hybrid DFT (HSE06) run on (11-20) rhombohedral In2O3 surface, 11.0 Å thick film finished: calculated smallest direct gap = 2.012 eV; vs observed: bulk In2O3 (bixbyite, Ia-3): band gap = 2.9 eV (direct)
hybrid DFT (HSE06) run on (0 1 0) RaAg2SnS4 surface in I222, 14.5 Å thick film finished: calculated smallest direct gap = 2.119 eV
HSE06+D3(BJ) run on PdSnSe4 in P2/m, isolated sheet, N = 3 layers finished: calculated smallest direct gap = 0.916 eV
hybrid DFT (HSE06) run on (1 0 0) TeSO4 surface in Ima2, 9.9 Å thick film finished: calculated smallest direct gap = 3.149 eV
HISS+SOC run on AsSe2 in C2/m finished: calculated smallest direct gap = 1.522 eV
TASK run on (1 1 0) MgCuP surface in F-43m, 8.2 Å thick film finished: calculated smallest direct gap = 1.515 eV
HSE12 run on (11-20) K4ZnSb2 surface in R-3m, 14.8 Å thick film finished: calculated smallest direct gap = 1.189 eV
hybrid DFT (HSE06) run on (1 0 0) AlB2P2As surface in I-4m2, 3.4 Å thick film finished: calculated smallest direct gap = 2.271 eV
hybrid DFT (HSE06) run on (1 1 1) K2Po surface in Fm-3m, 4.8 Å thick film finished: calculated smallest direct gap = 2.400 eV
hybrid DFT (HSE06) run on (1 0 0) CaBi2F8 surface in I4/mmm, 8.4 Å thick film finished: calculated smallest direct gap = 5.921 eV
HSE12s run on (0 1 0) CsZnAs surface in C2/m, 8.3 Å thick film finished: calculated smallest direct gap = 1.400 eV
HSEsol run on (1 0 0) AcZnAsO surface in P4/nmm, 6.2 Å thick film finished: calculated smallest direct gap = 1.265 eV
MVS run on (1 1 0) B2CS surface in I-42d, 7.3 Å thick film finished: calculated smallest direct gap = 1.356 eV
HSEsol run on Ga3NPAs in Imm2 finished: calculated smallest direct gap = 0.501 eV
hybrid DFT (HSE06) run on (1 1 0) SrHN surface in I4mm, 10.6 Å thick film finished: calculated smallest direct gap = 1.879 eV
hybrid DFT (HSE06) run on ScSbSe3 in R3m, isolated sheet, 1 ML finished: calculated smallest direct gap = 1.879 eV
HSE12 run on (11-20) Y2CN2O2 surface in P-3m1, 7.4 Å thick film finished: calculated smallest direct gap = 4.459 eV
HSEsol run on GeAs2 in Pbam finished: calculated smallest direct gap = 1.209 eV; vs observed: band gap = 1.06 eV
HSE06+D3 run on Al2Se5 in C2/m finished: calculated smallest direct gap = 2.414 eV
hybrid DFT (HSE06) run on (1 0 0) Hg2ZnTe3 surface in I-4m2, 9.0 Å thick film finished: calculated smallest direct gap = 1.512 eV
HSE03 run on BaSrTe2 in R-3m, (11-20) surface, 9.6 Å film finished: calculated smallest direct gap = 2.373 eV
r2SCAN+D3(BJ) run on (11-20) RbHS surface in R3m, 7.7 Å thick film finished: calculated smallest direct gap = 3.507 eV
hybrid DFT (HSE06) run on Zn2In2O5 in R3m finished: calculated smallest direct gap = 2.469 eV
optPBE-vdW run on (1 0 0) ordered In0.8Ga0.2P surface in I-4, 18.3 Å thick film finished: calculated smallest direct gap = 1.117 eV; vs observed: bulk In0.8Ga0.2P (alloy, F-43m): band gap = 1.54 eV (single crystal, 300 K, direct, absorption)
hybrid DFT (HSE06) run on La2NiZnO6 in R-3, (11-20) surface, 5.5 Å film finished: calculated smallest direct gap = 1.594 eV
HISS run on (1 1 0) CuAsTe3 surface in Cmc2_1, 12.4 Å thick film finished: calculated smallest direct gap = 0.958 eV
HSE06+D3 run on Sn2TeSe6 in C2/m, sheet, 1 layer finished: calculated smallest direct gap = 1.804 eV
HSE06+D3(BJ) run on ZrBrCl in R3m, sheet, 3 layers finished: calculated smallest direct gap = 1.411 eV, harmonic average of the effective mass of holes over crystal directions = 0.405 m0
HSEsol run on (10-10) Al3AsSb2 surface in P6_3mc, 3.7 Å thick film finished: calculated smallest direct gap = 2.198 eV
HSEsol run on (1 0 0) Cu2SiS3 surface in Cmc2_1, 10.8 Å thick film finished: calculated smallest direct gap = 3.045 eV; vs observed: bulk Cu2SiS3 (Cc): band gap = 2.56 eV (powder)
HSE12s run on (0 0 1) Ba5P4 surface in Cmce, 12.5 Å thick film finished: calculated smallest direct gap = 1.321 eV
vdW-DF-cx run on NaTaBr6 in C2/m, isolated sheet, 1 ML finished: calculated smallest direct gap = 1.888 eV